Simulation summary

As measured, La2Zr2O7 (Fd-3m) has a bulk modulus of 168 GPa (powder, synchrotron XRD in a diamond anvil cell). r²SCAN gives La2Zr2O7 (C2/m) a bulk modulus B of 97 GPa.
PET-MAD-S 1.6 (machine-learned potential) gives NaCl-type radium oxide a bulk modulus B of 57 GPa.
PBEsol predicts that LiMn3C (Pm-3m) has a bulk modulus B of 162 GPa.
MACE-MPA-0 (machine-learned potential) predicts that CrIr₃La₂P₄ (P4̄m2) has a bulk modulus B of 132 GPa.
PBEsol gives Cs2SnCl4I2 (I4/mmm) a bulk modulus B of 11 GPa.
LDA predicts that AgPdSn₄ (P4/mmm) has a bulk modulus B of 85 GPa.
HSE06 predicts that TaNbInGe (P-3m1) (remark: doubtful: it relaxed to a cell whose proportions differ from the given one's by over 8%) has a bulk modulus B of 122 GPa.
r²SCAN gives Au₈Fe₃ (C2/m) a bulk modulus B of 154 GPa.
PET-OMAD-S (machine-learned potential) predicts that ordered Al₂SiSe₀.₅S₀.₅ (P1) has a bulk modulus B of 61 GPa.
PBEsol predicts that AgLuSe₂ (P4̄2₁m) has a bulk modulus B of 62 GPa.
PBEsol gives PbPtTi (F4̄3m) a bulk modulus B of 137 GPa.
PBEsol predicts that MnMoRh2 (P4/mmm) (remark: not the ground state) has a bulk modulus B of 211 GPa.
MACE-MPA-0 (machine-learned potential) gives Fe₂V (Fd3̄m) a bulk modulus B of 145 GPa.
PBEsol gives BaSrMgH6 (P3m1) a bulk modulus B of 45 GPa.
MACE-MPA-0 (machine-learned potential) predicts that Ga₂Mg₃O₆ (R3m) has a bulk modulus B of 143 GPa.
PBEsol predicts that PdZn (Pmmn) has a bulk modulus B of 150 GPa.
PBEsol gives KS₂Yb (P6₃/mmc) a bulk modulus B of 49 GPa.
PBEsol gives BeCdHgTe₃ (P3m1) a bulk modulus B of 45 GPa.
PET-OMat-S (machine-learned potential) predicts that Hg₆S₄SeTe (Cm) has a bulk modulus B of 43 GPa.
PET-OMAD-S (machine-learned potential) gives N₂NbSc (P3m1) a bulk modulus B of 243 GPa.
SevenNet-l3i5+D3(BJ) (machine-learned potential) gives Ge6H16O4P2 (P-1) a bulk modulus B of 19 GPa.
PET-OMat-S (machine-learned potential) predicts that α-cadmium indium selenide has a bulk modulus B of 28 GPa.
r²SCAN predicts that Li₂Rb₂Te₄Zr (C222) has a bulk modulus B of 14 GPa.
LDA gives vanadium ditelluride (P3̄m1) (remark: doubtful: the cell is unstable against strain in DFT) a bulk modulus B of 39 GPa.